Simulation summary

A sheet of 4H-SnS2 (P63mc) (2 layers) was studied in HSE06@PBE, where its E_vac − E_CBM equals 5.0 eV. In experiments on SnS2 (P-3m1), the electron affinity is 4.16 eV (single crystal, 300 K, slight surface contamination, possible band bending, XPS and IPES).
InSb (110) (t_film = 4.7 Å) was studied in r2SCAN, where its E_vac − E_CBM equals 3.7 eV. Measurements on it find an electron affinity of 4.59 eV (single crystal, (110) face, photoelectric threshold minus gap).
A two-dimensional (2D) nanosheet of In₅AlTe₃Se₃ was studied in r2SCAN (remark: doubtful), where its E_vac − E_CBM equals 3.9 eV.
Within LDA, a two-dimensional (2D) nanosheet of 1T-HfSe₂ (thickness of 3 layers) is found to have an E_vac − E_CBM of 5.3 eV.
Within PBE+D3(BJ), a sheet of Ga3Te2Se (Cm) (1 layer) is found to have an E_vac − E_CBM of 3.5 eV.
Within PBEsol, NbNO (110) (I4₁md) (t_film = 8.4 Å) is found to have an E_vac − E_CBM of 4.6 eV.
Within PBE+D4, B1 AlN (110) (t_film = 12.9 Å) is found to have an E_vac − E_CBM of 3.5 eV. As measured, AlN (wurtzite, P63mc) has an electron affinity of 1.9 eV (298 K).
Ti₂N₂O (010) (Cmc2₁) (t_film = 9.0 Å) was studied in LDA, where its E_vac − E_CBM equals 2.9 eV.
A two-dimensional (2D) nanosheet of ordered SnSe₁.₂₅S₀.₇₅ (Cm) (1 layer thick) was studied in PBE+D3(BJ) (remark: doubtful), where its E_vac − E_CBM equals 5.3 eV.
Within PBE+D3(BJ), ordered Ga₀.₅Al₀.₅P (11-20) (P3m1) (t_film = 5.8 Å) is found to have an E_vac − E_CBM of 4.6 eV.
Within vdW-DF2, ordered Ge₀.₇₅Sn₀.₂₅ (010) (P2₁/m) (H-passivated thin film, t = 8.2 Å) is found to have an E_vac − E_CBM of 4.1 eV.
Within HSE03, a two-dimensional (2D) nanosheet of InTe is found to have an E_vac − E_CBM of 3.8 eV.
CaSrSi (010) (Pnma) (t_film = 9.8 Å) was studied in LDA, where its E_vac − E_CBM equals 2.8 eV.
Within PBEsol, PbSbS₂Br (100) (C2/m) (t_film = 6.8 Å) is found to have an E_vac − E_CBM of 4.8 eV.
The (0001) surface of α-quartz SiO2 (P3221) (9.2 Å film) was studied in PBE+D3(BJ), where its E_vac − E_CBM equals 4.3 eV. Experiment gives SiO2 (phase not stated) an electron affinity of 0.9 eV.
Within r2SCAN, β-BeO (110) (t_film = 8.2 Å) (remark: doubtful: the cell's symmetry or starting geometry may have kept it from a lower structure) is found to have an E_vac − E_CBM of 2.9 eV. In the lab, BeO (P63mc) shows an electron affinity of 1.5 eV.
CdHgSTe (11-20) (P3m1) (t_film = 4.4 Å) was studied in WC, where its E_vac − E_CBM equals 3.2 eV.
wurtzite ZnSe (10-10) (t_film = 13.8 Å) was studied in PBEsol, where its E_vac − E_CBM equals 4.1 eV. Experiment gives ZnSe (F-43m) an electron affinity of 4.09 eV (approximate value).
A two-dimensional (2D) nanosheet of ordered Cd₀.₅Mg₀.₅Cl₂ (C2/m) (1 layer thick) was studied in PBE+D3(BJ), where its E_vac − E_CBM equals 3.7 eV.
A (11-20)-oriented film of ordered Ga₀.₅Al₀.₅N (≈8 Å thick, Ga → Sc substitution at the outermost Ga sites) was studied in PBEsol, where its E_vac − E_CBM equals 2.1 eV.
Within SCAN, AlSb (110) (t_film = 8.8 Å) is found to have an E_vac − E_CBM of 4.1 eV. When it is measured, the electron affinity is 3.6 eV ((110) face, photoelectric threshold minus the band gap).
Within PBE+D3(BJ), a sheet of MoSeTe (P63mc) (2 layers) (remark: doubtful) is found to have an E_vac − E_CBM of 4.7 eV.
A sheet of HfZrS4 (C2/m) (1 layer) was studied in LDA, where its E_vac − E_CBM equals 5.6 eV.
Within LDA, TaAlO₄ (100) (C2/m) (t_film = 11.6 Å) is found to have an E_vac − E_CBM of 4.0 eV.
Within HSE06+D3(BJ), Al₂NP (11-20) (R3m) (t_film = 10.3 Å) is found to have an E_vac − E_CBM of 3.8 eV.
CSi₂ (100) (Imm2) (t_film = 9.7 Å) was studied in RPBE, where its E_vac − E_CBM equals 4.7 eV.
A (11-20)-oriented film of Mg₂SrCO (ca. 8 Å thick, in the ordered crystal's own setting, outermost Sr sites occupied by Pb) was studied in HSE06, where its E_vac − E_CBM equals 3.1 eV.
4H-Ge (0001) (H-passivated thin film, t = 13.3 Å) was studied in PBE, where its E_vac − E_CBM equals 4.2 eV.
The (11-20) surface of MgScAlO4 (R3m) (8.1 Å film) was studied in PBEsol, where its E_vac − E_CBM equals 2.0 eV.
B1 YN (001) (t_film = 12.1 Å) was studied in HSE06@PBE, where its E_vac − E_CBM equals 2.6 eV.
Within PBE, GaHgScO₄ (11-20) (R3m) (t_film = 8.3 Å) is found to have an E_vac − E_CBM of 4.1 eV.
ordered Si₀.₅Ge₀.₅O₂ (110) (I4₁md) (t_film = 4.3 Å) was studied in r2SCAN, where its E_vac − E_CBM equals 5.2 eV.